| Compound | Symmetry | System | Method | Remark | Calculated minimum vertical band gap [eV] | expt. |
|---|---|---|---|---|---|---|
| monoclinic TaNb2VO10 | Pm | uniaxial strain ε = +2.4% along [010] | hybrid DFT (HSE06) | - | 2.982 | - |
| trigonal Mo2Se3Te | P3m1 | biaxial ε_∥ = -0.75%, (0001) plane | GW (G₀W₀@PBE) | doubtful | 1.589 | Mo2Se3Te (alloy, P63/mmc): optical gap = 1.42 eV (1 layer, photoluminescence peak) |
| monoclinic W4SSe7 | Pm | biaxial ε_∥ = -1%, (001) plane | DFT (LDA) | - | 1.100 | - |
| cristobalite-type BAsO4 | I-4 | +3% uniaxial strain along [110] | PBE0@PBE | - | 7.456 | - |
| orthorhombic aluminum vanadate (AlVO4) | Cmmm | keeping the GaVO4 lattice | HSEsol | - | 1.538 | - |
| AlBP2 | P-6m2 | - | r²SCAN+D3(BJ) | - | 1.139 | - |
| trigonal Cd3SSe2 | P3m1 | - | DFT (r2SCAN) | - | 1.100 | - |
| orthorhombic AlGaN2 | Pmma | - | HSE06@PBE | - | 3.083 | - |
| Ga3InO6 | Cm | at 4 GPa | HSE06@PBE | - | 3.304 | In0.5Ga1.5O3 (alloy, monoclinic beta-Ga2O3 type (dominant), C2/m): band gap = 4.55 eV (film) |
| Ga2SeS | - | freestanding sheet, -1% in-plane biaxial strain | HSE03 | - | 3.247 | - |
| rhombohedral lithium hydroxide (LiOH) | R3m | - | GW (G₀W₀@PBE) | - | 7.850 | - |
| beta-SbO2 | C2/c | - | HSE06@PBE | - | 3.374 | SbO2 (Pna21): band gap = 3.26 eV (powder, UV-vis absorption at room temperature) |
| tetragonal NaSb2NbO6 | P4mm | under an applied pressure of 1 GPa | PBE+D3(BJ) | - | 1.292 | - |
| monoclinic tungsten trioxide | P2_1/c | biaxial ε_∥ = +1%, (001) plane | DFT (PBEsol) | - | 1.296 | unstrained WO3 (P21/c): smallest direct gap = 3.5 eV (direct optical gap, photoelectrochemical) |
| tetragonal hafnium silicate (HfSiO4) | I-4m2 | biaxial ε_∥ = +0.75%, (001) plane | DFT (LDA) | - | 4.047 | - |
| ZB indium phosphide | - | - | GW (G₀W₀@PBE) | - | 1.033 | band gap = 1.34 eV (298 K) |
| NaNbO3 | R3m | - | GW (G₀W₀@PBE) | - | 4.888 | NaNbO3 (Pbcm): smallest direct gap = 4.45 eV (295 K, spectroscopic ellipsometry) |
| tetragonal BaBiS2F | P4/nmm | - | rev-vdW-DF2 | doubtful: the k-points may have missed a band edge, or a crossing of bands | 0.895 | - |
| monoclinic ZrSi5N8 | Pm | - | HSE06@PBE | - | 4.208 | - |
| monoclinic LuScSi2O7 | C2 | - | hybrid DFT (HSE06) | - | 6.686 | - |
| monoclinic lithium niobate (LiNbO3) | C2/m | - | DFT (PBE) | - | 3.725 | LiNbO3 (R3c): smallest direct gap = 4.3 eV (single crystal, 298 K, direct transition) |
| rhombohedral MgCdSe2 | R3m | biaxial ε_∥ = +1%, (10-10) plane | RPBE | - | 1.247 | - |
| cubic BaCaSn2O6 | Fm-3m | keeping the BaCaTi2O6 lattice | DFT (PBE) | - | 2.968 | - |
| cerussite (lead carbonate) | - | biaxial ε_∥ = +1%, (001) plane | DFT (PBE) | - | 3.372 | unstrained PbCO3 (Pnma): band gap = 4.4 eV |
| trigonal InGaN2 | P3m1 | - | PBE0 | - | 2.106 | In0.5Ga0.5N (alloy, wurtzite, P63mc): band gap = 1.75 eV (film, 295 K, optical absorption) |
| CsCl-type cesium bromide | Pm-3m | - | HSE06@PBE | - | 5.740 | band gap = 7.3 eV |
| tin monosulfide (SnS) | - | freestanding sheet, +3.2% uniaxial strain along the shortest lattice vector, other dimensions fixed | hybrid DFT (HSE06) | doubtful: the k-points may have missed a band edge, or a crossing of bands | 1.852 | - |
| Zr2SSe3 | - | freestanding sheet, keeping the Sn2SSe3 lattice | DFT (PBE) | - | 0.785 | - |
| rhombohedral Bi2Te2Se | R-3m | biaxial ε_∥ = -4.5%, (0001) plane | GW (G₀W₀@PBEsol) | - | 0.671 | Bi2Te2Se (R-3m): band gap = 0.3 eV (n-type) |
| tetragonal germanium diselenide (GeSe2) | I-42d | - | PBE0@PBE | - | 3.195 | GeSe2 (P21/c): band gap = 2.5 eV (crystalline) |
| scheelite-type NaO4I | - | under an applied pressure of 12 GPa | GW (G₀W₀@PBE) | - | 3.814 | - |
| B1 lithium chloride | - | (001)-plane biaxial strain: +2%, cell clamped out of plane | DFT (PBE) | - | 5.971 | unstrained LiCl (rock-salt, Fm-3m): band gap = 9.5 eV (approximate) |